Calculated properties

HISS run on tellurium(IV) oxide (C2), ε_biax = +3% in the (100) plane finished: calculated minimum direct band gap = 4.898 eV [experiment: unstrained TeO2 (alpha-TeO2 (paratellurite), P41212): smallest direct gap = 3.79 eV (powder, diffuse reflectance spectroscopy)]
HSE06 hybrid DFT run on BSe (R3m), on the lattice of BS finished: calculated minimum direct band gap = 4.659 eV